ordered In0.5GaAl0.5O3 (space group R3), -1.5% uniaxial strain along [1-100] | DFT (PBEsol) | volume 10.1 Å³ per atom
PtGe (space group F-43m) | r2SCAN+SOC | density of states within about 0.2 eV of the Fermi level 0.415 states/eV per atom | mean Fermi velocity 9.318 10⁵ m/s
ordered TiS1.75Se0.25 (space group R3m), on the lattice of Ge4S7Se | DFT (PBE) | mean distance to the nearest neighbour 2.404 Å | mean distance from the Ti site to its 6 nearest neighbours 2.462 Å
ordered Cd0.5Zn0.5Se0.5S0.5 (space group Pmm2), -1% biaxial strain in the (001) plane | DFT (PBE) (remark: doubtful) | mean electronic relative permittivity 6.959
CsVSe2O8 (space group P321) | PBE+U | largest spin moment on one atom 1.870 μB
wurtzite AlSb (space group P6_3mc) | r2SCAN meta-GGA (remark: without LO-TO splitting) | highest zone-center phonon 325 cm⁻¹; vs measured: AlSb (F-43m): highest zone-centre phonon 319 cm⁻¹ (infrared reststrahlen reflectivity)
Pd3Ni3GeSi2 (space group P-6) | DFT (PBEsol) | lattice constant a 6.155 Å | lattice constant c 3.469 Å | density 9.107 g/cm³ | mean distance to the nearest neighbour 2.371 Å
ordered Mo0.25W0.75S1.5Se0.5 (space group Cm) | GFN1-xTB (tight binding) (remark: doubtful) | electron effective mass 0.95 electron masses
InGaAlSb3 (space group P3m1), -1.2% biaxial strain in the (0001) plane | DFT (PBEsol) | volume 30.1 Å³ per atom
ordered Sn0.5Si0.5Se2 (space group Cmmm) | DFT (PBE) | density 5.071 g/cm³ | mean distance to the nearest neighbour 2.546 Å | lattice constant a 8.826 Å | lattice constant b 8.972 Å | lattice constant c 3.826 Å | mean distance from the Si site to its 6 nearest neighbours 2.518 Å
CoAuCu2Sn4 (space group P3m1), at 3 GPa | DFT (PBE) | lattice constant a 4.086 Å | lattice constant c 10.53 Å | density 9.356 g/cm³ | mean distance to the nearest neighbour 2.604 Å | shortest distance from Co to its first shell of neighbours 2.505 Å | longest distance from Co to its first shell of neighbours 2.684 Å
CuAu-ordered Ga0.5Al0.5As (space group P-4m2), +1% biaxial strain in the (001) plane | DFT (PBE) (remark: doubtful) | mean electronic relative permittivity 12.43 | long-wavelength refractive index (mean over directions) 3.526
CrFeCo4Ge2 (space group R-3m) | DFT (PBE) | magnetic moment 1.24 μB per atom
Ba3CoRuO6 (space group C2/c) | PBE+U | magnetic moment 0.46 μB per atom
ScGaAlN3 (space group P3m1) | GW (G₀W₀@PBE) | computed smallest direct gap 3.206 eV
HfZr2MoB8 (space group Pmmm) | DFT (PBE) | density of states within about 0.4 eV of the Fermi level 0.246 states/eV per atom